Within HSE03, R8 elemental silicon [No. 148] (+2% (0001) biaxial strain, out-of-plane dimension fixed) is found to have a calculated smallest valence-to-conduction band gap at the same k-point of 1.360 eV. Experimentally, unstrained Si (diamond structure, Fd-3m) has a smallest direct gap of 3.35 eV (at Gamma point).
Within GW (G₀W₀@PBE), AlBN₂ [No. 160] is found to have a calculated smallest valence-to-conduction band gap at the same k-point of 5.504 eV.
Within DFT-PBE, Ca₂OTe [No. 166] is found to have a calculated smallest valence-to-conduction band gap at the same k-point of 0.669 eV.
B₂AlSb₃ [No. 44] was studied in DFT-PBE, where its calculated smallest valence-to-conduction band gap at the same k-point equals 0.546 eV.
Within RPBE+D3, InGaTe2 [P63mc] is found to have a calculated smallest valence-to-conduction band gap at the same k-point of 0.184 eV.
Within PBE+D3(BJ), MgCdTe2 [P-4m2] (+1.2% uniaxial strain along [001]) is found to have a calculated smallest valence-to-conduction band gap at the same k-point of 1.583 eV.
Within DFT (LDA), a two-dimensional (2D) nanosheet of plumbous bromide is found to have a calculated smallest valence-to-conduction band gap at the same k-point of 3.002 eV.
La₂LuAl₃O₉ [No. 65] was studied in AM05, where its calculated smallest valence-to-conduction band gap at the same k-point equals 3.531 eV.
ordered Ga₀.₈₇₅Al₀.₁₂₅N [No. 156] (-2% (0001) biaxial strain) was studied in HSE06@PBE, where its calculated smallest valence-to-conduction band gap at the same k-point equals 3.482 eV.
Within GFN1-xTB (tight binding), 2H-Si₀.₅Ge₀.₅ is found to have a calculated smallest valence-to-conduction band gap at the same k-point of 1.050 eV.
Pb₂LaTaO₆ [No. 12] was studied in GW (G₀W₀@PBE), where its calculated smallest valence-to-conduction band gap at the same k-point equals 2.483 eV.
Within HSE06@PBE, AlIn₂Ga₃N₆ [No. 8] (+1.5% axial strain along [100] at fixed cross-section) is found to have a calculated smallest valence-to-conduction band gap at the same k-point of 1.961 eV.
Within rev-vdW-DF2, a two-dimensional (2D) nanosheet of SnGePCl (+0.75% equibiaxial in-plane strain) is found to have a calculated smallest valence-to-conduction band gap at the same k-point of 1.432 eV.
Within DFT (r2SCAN), Cd₄HgSe₂Te₃ [No. 44] (+1% (100) biaxial strain, out-of-plane dimension fixed) is found to have a calculated smallest valence-to-conduction band gap at the same k-point of 0.463 eV.
magnesium monosulfide [No. 186] (-1.5% (112̄0) biaxial strain) was studied in DFT (LDA), where its calculated smallest valence-to-conduction band gap at the same k-point equals 3.072 eV.
ordered Sn₀.₆₂₅Ge₀.₃₇₅O [No. 8] (pressure: 1 GPa) was studied in HSE06@PBE, where its calculated smallest valence-to-conduction band gap at the same k-point equals 2.541 eV.
Within GW (G₀W₀@PBE), CuPt-ordered Ga2PAs [R3m] is found to have a calculated smallest valence-to-conduction band gap at the same k-point of 1.847 eV. In the lab, GaP0.5As0.5 (alloy, F-43m) shows a smallest direct gap of 2.04 eV (polycrystal, 1e+17 carriers per cm³, 300 K, electroreflectance).
β-trisilicon tetranitride [No. 176] (pressure: 6 GPa) was studied in r²SCAN0, where its calculated smallest valence-to-conduction band gap at the same k-point equals 7.245 eV. As measured, Si3N4 (cubic spinel, Fd-3m) at ambient pressure has a band gap of 4.8 eV (powder, soft X-ray absorption and emission spectroscopy).
CdSnO₂ [No. 11] was studied in DFT (r2SCAN), where its calculated smallest valence-to-conduction band gap at the same k-point equals 1.158 eV.
ordered Na₀.₂₅Li₀.₇₅H [No. 47] (+1.5% (100) biaxial strain, out-of-plane dimension fixed) was studied in GW (G₀W₀@PBE), where its calculated smallest valence-to-conduction band gap at the same k-point equals 5.459 eV.
Within DFT-PBE, Mg₂ZnO₃ [No. 12] (+1.5% (001) biaxial strain) is found to have a calculated smallest valence-to-conduction band gap at the same k-point of 2.910 eV.
layered hexagonal AlN [P63/mmc] (started as P63/mmc) was studied in DFT-PBE, where its calculated smallest valence-to-conduction band gap at the same k-point equals 3.269 eV. When AlN (F-43m) is measured, the smallest direct gap is 5.93 eV (film, spectroscopic ellipsometry).
ordered Ge₀.₁₂₅Si₀.₈₇₅ [No. 160] (-4.5% (0001) biaxial strain, out-of-plane dimension fixed) was studied in GFN1-xTB (tight binding) (remark: doubtful: the gap is so narrow that the bands may be crossed or inverted), where its calculated smallest valence-to-conduction band gap at the same k-point equals 0.812 eV.
In₂GaAlO₆ [No. 146] (-1.5% [11̄00] uniaxial strain) was studied in HSE06@PBE, where its calculated smallest valence-to-conduction band gap at the same k-point equals 3.813 eV.